DFT results

When undoped SrBi2O6 (PbSb2O6 type, P-31m) is measured, the band gap is 1.93 eV. Ru on the Bi site (RuBi) in SrBi2O6 in P-31m, #162 (1 out of 6) was studied in HSE06 hybrid DFT, where its calculated largest energy gap near the Fermi level equals 2.158 eV, its calculated ε(lowest unoccupied) − ε(highest occupied) equals 2.158 eV, its total magnetic moment per cell equals 3 μ_B and its highest spin moment of any atom equals 2.080 μ_B.
In on the Cd site (InCd) in Rb2CaCdF6 in Fm-3m, #225 (1 out of 4) was studied in DD-RSH-CAM, where its calculated largest energy gap near the Fermi level equals 7.001 eV, its calculated ε(lowest unoccupied) − ε(highest occupied) equals 3.351 eV, its total magnetic moment per cell equals 1 μ_B and its highest spin moment of any atom equals 0.293 μ_B.
Hf2ZrIn3 in Cmmm, #65 was studied in r²SCAN+SOC, where its electronic density of states near the Fermi level (within about 0.2 eV) equals 0.565 states/eV per atom.
Within HSEsol, the (100) surface of PtSnTe in Pca2_1, #29 (6.5 Å thick) (remark: doubtful) is found to have a calculated lowest direct bandgap of 0.484 eV.
Within PBEsol+D3, Zn5S4Te in I-4, #82 (remark: doubtful: it includes the strain energy of another functional's geometry) is found to have an enthalpy of formation of -0.69 eV per atom.
The (100) surface of AgIn2SbTe2 in Cmc2_1, #36 (13.7 Å thick) was studied in HISS, where its CBM depth below vacuum equals 3.89 eV.
A neutral In-on-Al antisite (InAl) in In2Ga4AlAs7 in R3m, #160 (56-atom simulation cell, with respect to the elemental phases) was studied in MACE-MPA-0 (machine-learned potential), where its formation energy equals 0.56 eV.
Within DFT (PBEsol), Ir2CoZn in Cm, #8 is found to have an a of 4.661 Å, a b-axis lattice constant of 2.692 Å and a lattice parameter c of 8.498 Å.
Within DFT-LDA, neutral H in an interstitial position (H_{i}) in LaInF6 in Fm-3m, #225 (32-atom simulation cell, with respect to the elemental phases) (remark: doubtful: it includes the strain energy of another functional's geometry) is found to have a formation energy of 2.26 eV.
Within HSE06+D3, a nanosheet of GaS2 in P-1, #2 (2L) is found to have an energy of cleavage of 0.20 J/m².
BeZnTe2 in P3m1 was studied in DFT (PBEsol), where its conduction-band effective mass equals 0.34 mₑ.
The (100) surface of ScFeC2 in P4/nmm, #129 (9.9 Å thick) was studied in DFT (PBEsol), where its electronic density of states near the Fermi level (within about 0.2 eV) equals 0.529 states/eV per atom, its spin polarization near the Fermi level equals -46.38 % and its highest spin moment of any atom equals 1.940 μ_B.
Within rVV10, Sn on the Zr site (SnZr) (site 1 of 2) in Hf3Zr2Se6Te4 in P3m1, #156 (1 out of 6) is found to have a ΔE_sub of 3.06 eV.
The (110) surface of TaW2Mo in F-43m, #216 (11.2 Å thick) was studied in DFT-LDA, where its electronic density of states near the Fermi level (within about 0.2 eV) equals 0.701 states/eV per atom.
Measurements on undoped Cu2HgGeS4 (high-temperature orthorhombic, Pmn21) find a band gap of 1.6 eV. O on the S site (OS) in stannite Cu2HgGeS4 in I-42m, #121 (1 out of 16) was studied in revPBE0, where its calculated largest energy gap near the Fermi level equals 1.575 eV and its calculated ε(lowest unoccupied) − ε(highest occupied) equals 1.575 eV.
Within r2SCAN meta-GGA, Rh4NiIn5 in P4/mmm is found to have an a of 3.153 Å, a lattice parameter c of 16.30 Å, a crystallographic density D_x of 10.71 g/cm3, a mean NN distance of 2.750 Å and a shortest interatomic contact of 2.709 Å.
A neutral Al-on-Ga antisite in InGa2AlSb4 in Amm2 (32-atom cell) was studied in r2SCAN meta-GGA, where its mean radial displacement of the defect's first coordination shell (positive outward) equals 0.009 Å and its max. displacement of host atoms equals 0.013 Å.
Within r²SCAN+D3(BJ), InGa3Te2Se2 in Cm, #8 is found to have an average volume per atom of 28.8 A^3/atom.
Sb substituting for Mg in Ba2MgH6 in Fm-3m (1 in 8) was studied in r²SCAN+D3(BJ)-ATM, where its ΔE_sub equals 4.98 eV.
Within r2SCAN meta-GGA, a neutral vacancy on the F sublattice (VF) (5-fold site) in Fr2ZnF5 in P4/mmm, #123 (32-atom simulation cell, with respect to the elemental phases) is found to have a formation energy of 0.50 eV.
Within HSE06 hybrid DFT, Sb on the S site (SbS) in potassium sulfhydrate in Cmcm, #63 (1 out of 8) is found to have an a of 4.728 Å, a b-axis lattice constant of 7.245 Å, a lattice parameter c of 8.639 Å, a mean nearest-neighbor distance d_NN of the dopant site of 1.726 Å and a ΔV/V (per-atom volumes) of 5.909 %.
A nanosheet of HgPtCl6 in C2/m, #12 (3L) was studied in HISS, where its valence band maximum below the vacuum level equals 8.31 eV.
Hf on the La site (HfLa) (site 3 of 5) in La12In3Ga in P4/mmm, #123 (1 out of 24) was studied in r²SCAN+SOC (remark: doubtful: it includes the strain energy of another functional's geometry), where its ΔE_sub equals 0.97 eV.
Y2ScAu2 in P4/mbm was studied in PET-OMAD-S (machine-learned potential), where its average volume per atom equals 23.2 A^3/atom.
Within DFT (PBEsol), a neutral vacancy on the Ba sublattice (VBa) in BaZnAlSi2 in I-4m2, #119 (25-atom simulation cell) is found to have an electronic density of states near the Fermi level (within about 0.4 eV) of 0.333 states/eV per atom.
Within r²SCAN+SOC, the (10-10) surface of CaY2Ag6 in P6/mmm, #191 (7.0 Å thick) (remark: doubtful: it includes the strain energy of another functional's geometry) is found to have a surface energy γ of 1.07 J/m².
A neutral vacancy on the Ta sublattice (VTa) (next to 10 Co, 3 Ni and 3 Ta) in Ta2MoCo8Ni in P3m1, #156 (36-atom simulation cell, with respect to the elemental phases) was studied in r²SCAN+rVV10, where its formation energy equals 3.06 eV.
In experiments on ZnAg (Pm-3m), the volume is 15.72 Å³/atom (diffraction). ZnAg in Fd-3m was studied in HSE12, where its average volume per atom equals 16.3 A^3/atom.
The (100) surface of MgZn2S2Se in Imm2, #44 (9.7 Å thick) was studied in rev-vdW-DF2, where its CBM depth below vacuum equals 3.85 eV.
The (10-10) surface of ScPtNiGa in P6_3mc, #186 (14.4 Å thick) was studied in DFT (PBEsol), where its electronic density of states near the Fermi level (within about 0.2 eV) equals 0.608 states/eV per atom.
Within r2SCAN meta-GGA, the (001) surface of Ir2Pt in Cmcm, #63 (9.6 Å thick) is found to have an electronic density of states near the Fermi level (within about 0.2 eV) of 1.314 states/eV per atom.
tetragonal silicon(IV) sulfide was studied in LAK, where its onset of the high-absorption region (α ≥ 10/μm) equals 4.568 eV, its reflectivity R(λ = 589 nm) equals 16.28 %, its refractive index at 589 nm equals 2.353, its Im(ñ) at 589 nm equals 0.000, its refractive index at 193 nm equals 2.920 and its Im(ñ) at 193 nm equals 1.822.